We ran HSE06 on AgP₃O₆ (P2/m, monoclinic) and found that its Γ-point frequency of the computational cell's topmost phonon branch is 926.2 cm-1.
When BaSrPdAg (Amm2, orthorhombic) (+1% equibiaxial strain in (001)) is calculated with HSE06, the lowest zone-center optical phonon frequency (negative if imaginary) is 57.78 cm-1.
When Sr₂MgAl₂In (Cm, monoclinic) is calculated with r2SCAN, the volume per atom is 27.9 Å³ per atom.
We ran r2SCAN on K₂SbO₃F (I4mm, tetragonal) and found that its reciprocal of the direction-averaged inverse hole effective mass is 1.327 m_0.
When TaW₃CN₃ (Pmm2, orthorhombic) is calculated with PBEsol, the density of states N(E) averaged over approximately EF ± 0.2 eV is 0.373 states/eV per atom, the arithmetic mean of the Voigt and Reuss shear moduli is 232.7 GPa, the Young's modulus E in the Hill approximation is 583.9 GPa, the ν_VRH is 0.255, the speed of sound (longitudinal, polycrystalline) is 6.660 km s⁻¹ and the vt (polycrystal) is 3.820 km s⁻¹.
We ran r2SCAN on PtB (Pnma) (on the lattice of NiB) and found that its density of states N(E) averaged over approximately EF ± 0.2 eV is 0.225 states/eV per atom.
When Ti₂MoSi₂ (C2/m, monoclinic) is calculated with PBEsol, the density of states N(E) averaged over approximately EF ± 0.2 eV is 0.920 states/eV per atom, the unscreened plasma energy averaged over polarisation directions is 3.756 eV and the (ρλ)_avg over directions is 11.21 10⁻¹⁶ Ω m².
We ran PET-OMat-S (machine-learned potential) on Ta₂Pd (I4/mcm, tetragonal) and found that its lowest zone-center optical phonon frequency (negative if imaginary) is 70.38 cm-1.
We ran PET-OMat-S (machine-learned potential) on SrRuSi₃ (I4mm, tetragonal) and found that its arithmetic mean of the Voigt and Reuss shear moduli is 46.43 GPa, its Young's modulus E in the Hill approximation is 120.1 GPa, its C11 is 141.8 GPa, its C12 is 57.69 GPa, its C13 is 78.05 GPa and its C33 is 169.7 GPa.
We ran SCAN on InGaP2 (R3m) (on the lattice of InGaAs2) and found that its calculated minimum direct band gap is 0.439 eV. As measured, unstrained Ga0.5In0.5P (alloy, F-43m) has a band gap of 1.9 eV (298 K, direct, random alloy (disordered Ga/In)).
We ran HSE06 on AgCu2PS4 (Pmn21) (+1.6% uniaxial strain along [010]) and found that its calculated minimum direct band gap is 2.562 eV.
We ran HISS on BaAu₂P₄ (Fddd, orthorhombic) (+2% (010) biaxial strain, out-of-plane dimension fixed) (remark: without LO-TO splitting) and found that its ω_max(Γ) is 489 cm-1.
When Co₂NiSn₂ (R3m, rhombohedral) is calculated with r2SCAN, the volume per atom is 14.3 Å³ per atom.
When rock-salt indium(II) telluride is calculated with LDA, the volume per atom is 28.2 Å³ per atom. Experimentally, it has a volume of 29.22 Å³/atom (diffraction).
When CdHg₅S₂Se₄ (P1, triclinic) is calculated with HSE06, the calculated minimum direct band gap is 0.252 eV.
We ran HISS on ordered Ba₀.₃₇₅Sr₀.₆₂₅Pb₂ (Pm, monoclinic) (using the Ba₃Sr₅Sn₁₆ cell parameters) and found that its calculated electronic band gap is 0.00 eV.